DFT (PBEsol) run on rhombohedral TlErSe2 in No. 166 (remark: without LO-TO splitting) finished: top optical phonon = 150 cm-1
SevenNet-l3i5 (machine-learned potential) run on orthorhombic Sn2CaSrO6 in No. 44 (remark: without LO-TO splitting) finished: top optical phonon = 693 cm-1
MACE-MPA-0 (machine-learned potential) run on rhombohedral SnCu3CdSiO8 in No. 160 (remark: without LO-TO splitting) finished: top optical phonon = 936 cm-1
r2SCAN+rVV10 run on hexagonal ReNbS4 in No. 187 (remark: without LO-TO splitting) finished: top optical phonon = 414 cm-1
Stillinger-Weber (force field) run on tetragonal Zn4CdS5 in No. 119 (remark: without LO-TO splitting) finished: top optical phonon = 464 cm-1
DFT (PBEsol) run on alpha-aluminium fluoride, +2.25% [1-100]/[11-20] shear strain (remark: without LO-TO splitting) finished: top optical phonon = 694 cm-1
PET-OMAD-S (machine-learned potential) run on orthorhombic WNbSe4 in No. 65 (remark: without LO-TO splitting) finished: top optical phonon = 283 cm-1
GFN1-xTB (tight binding) run on orthorhombic SiGe in No. 44, ε_biax = -1.5% in the (100) plane (remark: without LO-TO splitting) finished: top optical phonon = 431 cm-1; vs experimental value: Si0.5Ge0.5 (diamond-type random alloy, Fd-3m): highest zone-centre phonon = 490 cm⁻¹ (film, 300 K, Raman scattering)
DFT (PBEsol) run on D022 Ga3Nb, under 5 GPa (remark: without LO-TO splitting) finished: top optical phonon = 266 cm-1
MACE-MPA-0 (machine-learned potential) run on stannite-type CZTSe, under 6 GPa (remark: without LO-TO splitting) finished: top optical phonon = 241 cm-1; vs experimental value: Cu2ZnSnSe4 (I-4) at ambient pressure: highest zone-centre phonon = 236 cm⁻¹ (powder, Raman)
PET-OMat-S (machine-learned potential) run on monoclinic VTi2Hf2Si3 in No. 6 (remark: without LO-TO splitting) finished: top optical phonon = 398 cm-1
r2SCAN meta-GGA run on brookite titanium dioxide in No. 61 (remark: without LO-TO splitting) finished: top optical phonon = 860 cm-1; vs experimental value: TiO2 (rutile, P42/mnm): highest zone-centre phonon = 826 cm⁻¹ (Raman)
DFT (PBEsol) run on tetragonal NiCoFe2 in No. 123 (remark: without LO-TO splitting) finished: top optical phonon = 316 cm-1
MACE-MPA-0 (machine-learned potential) run on Pb2AlBiO6 in P4/mmm (remark: without LO-TO splitting) finished: top optical phonon = 698 cm-1
r2SCAN meta-GGA run on WSeTe, 2D sheet, in-plane strain: +2.4%, biaxial (remark: without LO-TO splitting) finished: top optical phonon = 274 cm-1
MACE-MPA-0 (machine-learned potential) run on cubic Sn3Na in No. 221, uniaxial strain ε = +1.2% along [001] (remark: without LO-TO splitting) finished: top optical phonon = 151 cm-1